Calculated properties

According to DFT-PBEsol, neutral Pd on the Au site (Pd$_{\mathrm{Au}}$) in AuPdO$_{2}$ in P6$_{3}$/mmc (32-atom cell) has a density of states within about 0.4 eV of the Fermi energy of 0.582 states/eV per atom. According to DFT-r2SCAN, Al$_{4}$PdIr$_{2}$La in R$\bar{3}$m has a density of states within about 0.4 eV of the Fermi energy of 0.371 states/eV per atom. According to TM, Ge3Si8C in Cm has a density of states within about 0.4 eV of the Fermi energy of 0.077 states/eV per atom. At the BEEF-vdW level, FeCuSb in R3m shows a density of states within about 0.4 eV of the Fermi energy of 0.608 states/eV per atom, a spin polarization P close to the Fermi level of -17.57 % and a maximum local spin moment of 2.588 Bohr magnetons. As measured, FeCuSb (P4/nmm) has an ordered moment of 1.5 μB (for Fe, neutron powder diffraction). According to vdW-DF-C09, Ta substituting for Ti (Ta$_{\mathrm{Ti}}$) in ordered Zr$_{0.5}$Ti$_{0.5}$Se$_{2}$ in P2/m (1 in 4) has a density of states within about 0.4 eV of the Fermi energy of 0.364 states/eV per atom. At the DFT (LDA) level, Zn substituting for Mn (Zn$_{\mathrm{Mn}}$) in Al$_{12}$Mn in Im$\bar{3}$ (1 in 4) shows a density of states within about 0.4 eV of the Fermi energy of 0.362 states/eV per atom. According to DFT-PBEsol, Ga substituting for Ge (Ga$_{\mathrm{Ge}}$) (5-fold site) in Zn$_{4}$CaGe$_{3}$ in P4/mmm (1 in 12) has a density of states within about 0.4 eV of the Fermi energy of 0.203 states/eV per atom. At the DFT-r2SCAN level, Ir$_{5}$Cr in Amm2 shows a density of states within about 0.4 eV of the Fermi energy of 0.893 states/eV per atom. According to r2SCAN+D3(BJ)-ATM, GaZn$_{8}$Mg$_{3}$ in Cm has a density of states within about 0.4 eV of the Fermi energy of 0.261 states/eV per atom. According to DFT-r2SCAN, USbS in P4/nmm has a density of states within about 0.4 eV of the Fermi energy of 0.719 states/eV per atom, a spin polarization P close to the Fermi level of 75.74 % and a maximum local spin moment of 2.542 Bohr magnetons. According to HSEsol, diplatinum silicide in I4/mmm (remark: doubtful) has a density of states within about 0.4 eV of the Fermi energy of 0.211 states/eV per atom. At the AM05 level, a neutral Ti monovacancy (V$_{\mathrm{Ti}}$) (3-fold site) in Ti$_{8}$CN$_{4}$ in R$\bar{3}$m (26-atom cell) shows a density of states within about 0.4 eV of the Fermi energy of 0.517 states/eV per atom. At the DFT-HSE06 level, InCo$_{8}$Zr$_{3}$ in P3m1 shows a density of states within about 0.4 eV of the Fermi energy of 0.385 states/eV per atom, a spin polarization P close to the Fermi level of 0.09 % and a maximum local spin moment of 2.008 Bohr magnetons. According to DFT-PBEsol, neutral In on the La site (In$_{\mathrm{La}}$) in In$_{2}$La$_{6}$C in Fm$\bar{3}$m (36-atom cell) has a density of states within about 0.4 eV of the Fermi energy of 1.008 states/eV per atom. According to DFT-HSE06, NiSc$_{2}$Mg in P4/mmm has a density of states within about 0.4 eV of the Fermi energy of 0.530 states/eV per atom. According to r2SCAN+D3(BJ), a neutral Ta monovacancy (V$_{\mathrm{Ta}}$) in TaHfTiSe$_{6}$ in P1 (36-atom cell) has a density of states within about 0.4 eV of the Fermi energy of 0.240 states/eV per atom. At the r2SCAN+SOC level, a neutral Mo monovacancy (v$_{\mathrm{Mo}}$) (4-fold site) in VMo$_{3}$S$_{4}$Te$_{4}$ in Imm2 (24-atom cell) shows a density of states within about 0.4 eV of the Fermi energy of 0.322 states/eV per atom. At the DFT (LDA) level, ordered Hf$_{1.5}$Ti$_{1.5}$Al in Pmmm shows a density of states within about 0.4 eV of the Fermi energy of 1.010 states/eV per atom. According to DFT-HSE06, pentaniobium trisilicide in I4/mcm has a density of states within about 0.4 eV of the Fermi energy of 0.332 states/eV per atom. At the r2SCAN+D3(BJ)-ATM level, AgSrSi in P6$_{3}$/mmc shows a density of states within about 0.4 eV of the Fermi energy of 0.681 states/eV per atom. According to rVV10, a neutral S monovacancy (v$_{\mathrm{S}}$) (site 6 of 7) in ordered MoVS$_{3.5}$Te$_{0.5}$ in P3m1 (36-atom cell) has a density of states within about 0.4 eV of the Fermi energy of 0.391 states/eV per atom, a spin polarization P close to the Fermi level of -6.99 %, a total spin moment m$_{s}$ of the cell of 3.716 Bohr magnetons and a maximum local spin moment of 0.698 Bohr magnetons. At the vdW-DF level, GaRhMg in P31m shows a density of states within about 0.4 eV of the Fermi energy of 0.384 states/eV per atom. At the DFT-HSE06 level, a neutral In vacancy in La2Zn2In in P4/mbm (30-atom cell) shows a density of states within about 0.4 eV of the Fermi energy of 0.673 states/eV per atom. At the DFT-r2SCAN level, SrAu3Sn2 in C2/m shows a density of states within about 0.4 eV of the Fermi energy of 0.300 states/eV per atom. At the r2SCAN+D3(BJ)-ATM+SOC level, Zn$_{4}$ScCa in F$\bar{4}$3m shows a density of states within about 0.4 eV of the Fermi energy of 0.472 states/eV per atom. At the SCAN level, substitutional Re in gray tin (tin) (1 in 32) (remark: doubtful) shows a density of states within about 0.4 eV of the Fermi energy of 0.241 states/eV per atom. At the DFT-HSE06 level, Nb5Ir7 in Pmm2 shows a density of states within about 0.4 eV of the Fermi energy of 0.637 states/eV per atom. At the DFT-r2SCAN level, Ti substituting for Sn (Ti$_{\mathrm{Sn}}$) (site 1 of 2) in Sn$_{6}$AsTe$_{3}$S$_{2}$ in C2/m (1 in 18) (remark: doubtful) shows a density of states within about 0.4 eV of the Fermi energy of 0.177 states/eV per atom. According to DFT-r2SCAN, Al$_{3}$PtIrMo$_{3}$ in R3 has a density of states within about 0.4 eV of the Fermi energy of 0.770 states/eV per atom. At the DFT-r2SCAN level, AuCuAl in Ama2 (remark: doubtful) shows a density of states within about 0.4 eV of the Fermi energy of 0.243 states/eV per atom. According to DFT-r2SCAN, Bi substituting for Nb (Bi$_{\mathrm{Nb}}$) in Au$_{2}$Nb in P6/mmm (1 in 9) has a density of states within about 0.4 eV of the Fermi energy of 0.460 states/eV per atom. According to r2SCAN+rVV10, AgPd$_{12}$Y$_{3}$ in P4/mmm has a density of states within about 0.4 eV of the Fermi energy of 0.646 states/eV per atom.